First-principles data

Compound & Space group & Case & Method & Remark & Result & lab value \\
\hline
rock-salt ScN & Fm-3m & - & GGA-PBE & - & VRH shear modulus G 154.8 GPa; Young's modulus (Voigt–Reuss–Hill average) 368.7 GPa; elastic stiffness coefficient c$_{11}$ 386.4 GPa; elastic stiffness coefficient c$_{12}$ 105.1 GPa; elastic stiffness coefficient c$_{44}$ 165.0 GPa; max. Γ phonon freq. (computed cell) 526.3 cm-1 & - \\
wurtzite cadmium(II) telluride & #186 & under 3 GPa pressure & GGA-PBEsol & without LO-TO splitting & highest-frequency Γ mode without LO–TO splitting 162 cm-1 & CdTe (F-43m) at ambient pressure: highest zone-centre phonon = 141 cm⁻¹ (Raman scattering) \\